First-principles data

AM05 predicts that Ba₃Ta₂Se₉ (#14) has a volume of 28.3 Å³ per atom. When it is measured, the volume is 28.37 Å³/atom (273 K, diffraction).
optB88-vdW gives beta-LiGaO₂ a volume of 11.0 Å³ per atom. When it is measured, the volume is 10.75 Å³/atom (diffraction).
DFT-LDA predicts that hexagonal close-packed Re has a volume of 14.3 Å³ per atom. Experimentally, it has a volume of 14.71 Å³/atom (diffraction).
optB86b-vdW predicts that CdSc₂S₄ (#227) has a volume of 22.1 Å³ per atom.
RPBE predicts that Ag₂WO₄ (#34) has a volume of 16.1 Å³ per atom.
LAK gives Pr₃Ga₃Ge₂O₁₀S₃ (#190) a volume of 16.0 Å³ per atom.
SCAN predicts that NbPt3 (P21/m) has a volume of 15.3 Å³ per atom. In experiments on it, the volume is 15.35 Å³/atom (diffraction).
PBE0 gives fluorite-type HgF₂ a volume of 14.3 Å³ per atom. Experiment gives HgF2 (Fm-3m) a volume of 14.17 Å³/atom (diffraction).
revPBE+D3 gives tetragonal PbTiO₃ (#99) a volume of 12.8 Å³ per atom. As measured, it has a volume of 12.68 Å³/atom (298 K, diffraction).
rev-vdW-DF2 gives tephroite (Mn₂SiO₄) a volume of 11.5 Å³ per atom. In experiments on Mn2SiO4 (Pnma), the volume is 11.62 Å³/atom (diffraction).
r²SCAN predicts that cotunnite-type PbBr₂ has a volume of 31.5 Å³ per atom. Experimentally, it has a volume of 30.34 Å³/atom (diffraction).
PBE+D3 predicts that cubic BAs has a volume of 13.5 Å³ per atom. In the lab, BAs (F-43m) shows a volume of 13.63 Å³/atom (diffraction).
vdW-DF-cx predicts that YAlO₃ perovskite has a volume of 10.2 Å³ per atom. As measured, YAlO3 (P63/mmc) has a volume of 12.34 Å³/atom (diffraction).
revTPSS predicts that cubic LaH₂ has a volume of 15.0 Å³ per atom. Measurements on LaH2 (Fm-3m) find a volume of 15.17 Å³/atom (diffraction).
r²SCAN+D3 gives K₂EuGeSe₅ (#14) a volume of 28.4 Å³ per atom. In the lab, it shows a volume of 29.22 Å³/atom (167 K, diffraction).
vdW-DF2 predicts that Ti₂Ag (#139) has a volume of 18.5 Å³ per atom.
rev-vdW-DF2 gives helvine (Be₃Mn₄Si₃O₁₂S) a volume of 12.3 Å³ per atom. As measured, it has a volume of 12.14 Å³/atom (diffraction).
optB86b-vdW predicts that gamma′-Ni₃Al has a volume of 11.1 Å³ per atom.
r²SCAN predicts that Ca4GdO(BO3)3 (Cm) has a volume of 12.5 Å³ per atom. Experiment gives it a volume of 12.49 Å³/atom (diffraction).
LAK predicts that MoBr₃ (#59) has a volume of 30.9 Å³ per atom. As measured, it has a volume of 28.53 Å³/atom (diffraction).
vdW-DF3-opt2 predicts that Pb₂NbO₂(SeO₃)₂Cl (#4) has a volume of 16.4 Å³ per atom. Experiment gives Pb2NbO2(SeO3)2Cl (P21) a volume of 16.40 Å³/atom (293 K, diffraction).
SCAN gives ScAg₂ (#139) a volume of 18.2 Å³ per atom.
GGA-PBE gives antiperovskite MgNi₃C a volume of 11.1 Å³ per atom.
SCAN gives Na₂IrO₃ (#12) a volume of 11.1 Å³ per atom.